crystal	symmetry	case	theory	remark	result	measured
calcite-type iron(III) borate	R3̄c	-	BLYP	not the ground state	largest local magnetic moment (spin contribution) 4.091 μB	ordered moment = 4.7 μB (for Fe, 77 K)
AlRu₂Mo	Fm3̄m	under 6 GPa	DFT (PBE)	-	DOS within ~0.2 eV of E_F 0.842 states/eV per atom; average Fermi velocity 2.638 10⁵ m/s	-
MgSnO3	I4/mcm	-	DFT (PBEsol)	-	formation enthalpy -1.83 eV/atom	-
ordered In₀.₂₅Ga₀.₂₅Al₀.₅As₀.₂₅P₀.₅Sb₀.₂₅	Pm	+1.5% shear deformation between [001] and [010]	DFT (PBEsol)	doubtful: the gap is so narrow that the bands may be inverted	electron band mass 0.13 mₑ	-
ScAg2	I4/mmm	-	LAK	-	DOS within ~0.2 eV of E_F 0.348 states/eV per atom; average Fermi velocity 5.771 10⁵ m/s	-
SnSiN₂O	Cc	-	mBJ	doubtful	m_h* (harmonic average over directions) 2.540 mₑ	-
ordered YIn₀.₅Ga₁.₅N₃	P31m	biaxial ε_∥ = -1%, (0001) plane	PET-MAD-S 1.6 (machine-learned potential)	-	V/N 14.2 Å^3/atom	-
MgLiO₂	P4/mmm	under 10 GPa	r2SCAN+D3(BJ)	-	DOS within ~0.2 eV of E_F 0.505 states/eV per atom; average Fermi velocity 3.581 10⁵ m/s	-
β-indium(II) selenide	P6₃/mmc	-	rev-vdW-DF2	-	K_0 26 GPa	InSe (3-layer polytype, R3m): bulk modulus = 35 GPa (ultrasonic measurement)
dicesium tin hexaiodide double perovskite	-	-	HSEsol	-	theoretical band-gap energy 0.63 eV	-
Cd3Zn3S5Te	P3m1	-	HSE06@PBE	-	theoretical band-gap energy 1.01 eV	-
ordered Ge₀.₂₅Si₀.₇₅O₂	Cmmm	-	rigid-ion Morse (force field)	-	E − E(Immm ordering) -0.985 meV atom⁻¹	-
Ti₂Hf₂CN₃	Pmm2	-	DFT (PBE)	-	a 3.140 Å; lattice parameter b 4.464 Å; lattice parameter c 6.262 Å; theoretical density 9.586 g/cm3; average nearest-neighbor distance 2.186 Å	-
CsKHCl	P4mm	-	DFT (PBEsol)	-	formation enthalpy -1.07 eV/atom	-
HgZnSe2	P3m1	-	PBE+D3(BJ)	doubtful	elastic stiffness c44 14.95 GPa; Hill-averaged Poisson ratio 0.360; longitudinal acoustic velocity (polycrystalline average) 3.341 km/s; transverse wave speed c_T in a polycrystalline solid 1.561 km/s; θ_D from elastic constants 176.3 K	-
PbCa₂BaO	P4/mmm	biaxial ε_∥ = +0.5%, (100) plane	DFT (PBE)	-	lowest zone-centre optic mode frequency (negative when imaginary) 40.42 cm^-1	-
Rb₂SCl₃I₃	R3m	-	DFT (PBE)	doubtful: it includes the strain energy of another functional's geometry	formation enthalpy -1.15 eV/atom	-
Sr2PdO3	Immm	+1.5% biaxial strain in the (100) plane	r2SCAN meta-GGA	-	lowest zone-centre optic mode frequency (negative when imaginary) -51.82 cm^-1	-
zinc telluride	P3m1	-	GLLB-SC	-	m_h* (harmonic average over directions) 0.220 mₑ	ZnTe (F-43m): hole mass = 0.65 m_e (298 K)
body-centered tetragonal zinc monoxide	-	-	DFT-LDA	doubtful	mean electronic dielectric constant ε_∞ 5.063; directionally averaged long-wavelength refractive index 2.250	ZnO (wurtzite, P63mc): electronic permittivity = 3.75; ZnO (zincite, P63mc): refractive index = 2
ordered In₀.₅Al₀.₅N	Cm	biaxial ε_∥ = +1.2%, (100) plane	r2SCAN meta-GGA	-	E(ε) − E(0) 3.806 meV atom⁻¹; mean in-plane stress σ_∥ (positive = tensile) 3.992 GPa	-
NbTaO₅	P2₁/m	under uniaxial strain of +2.4% in the [010] direction, other dimensions fixed	DFT (PBE)	-	E(ε) − E(0) 14.46 meV atom⁻¹; axial stress under uniaxial loading (tensile positive) 13.96 GPa	-
beta-Ge3N4	P63/m	-1.5% biaxial strain in the (0001) plane	CHGNet 0.3.0+D3(BJ) (machine-learned potential)	-	V/N 12.3 Å^3/atom	-
B2 lithium auride	-	-	r2SCAN+D3(BJ)	-	DOS within ~0.2 eV of E_F 0.233 states/eV per atom; average Fermi velocity 11.56 10⁵ m/s; elastic stiffness c11 66.11 GPa; elastic stiffness c12 69.82 GPa; elastic stiffness c44 46.31 GPa	-
CrHfCSi	R3m	under 6 GPa	DFT (PBE)	-	DOS within ~0.2 eV of E_F 0.532 states/eV per atom; average Fermi velocity 2.343 10⁵ m/s	-
VTaN₂	P6̄m2	biaxial ε_∥ = -1.2%, (101̄0) plane	SCAN	doubtful	DOS within ~0.2 eV of E_F 0.069 states/eV per atom	-
MoAsI	Pnma	under 2 GPa	r2SCAN+rVV10	-	DOS within ~0.4 eV of E_F 0.516 states/eV per atom	-
ordered In₀.₄Al₀.₆As₀.₂Sb₀.₈	Imm2	lattice fixed to that of Ga₂Al₃AsSb₄	DFT (PBE)	-	m_h* (harmonic average over directions) 0.136 mₑ	-
Si3As4	P31c	-3.6% biaxial strain in the (0001) plane, other dimensions held	HSE03	doubtful: the step to a band edge, which was taken from another method's bands, may not hold here	theoretical band-gap energy 0.29 eV	-
moschelite (dimercury diiodide)	-	-	rev-vdW-DF2	-	V/N 35.6 Å^3/atom	volume = 34.92 Å³/atom (150 K, diffraction)
Zn₃Cd₃STe₅	Cm	biaxial ε_∥ = -1%, (001) plane	DFT-LDA	-	V/N 28.4 Å^3/atom	-
alpha-titanium	P6₃/mmc	under 16 GPa	r2SCAN meta-GGA	-	V/N 15.5 Å^3/atom	Ti (P63/mmc) at ambient pressure: volume = 17.66 Å³/atom (diffraction)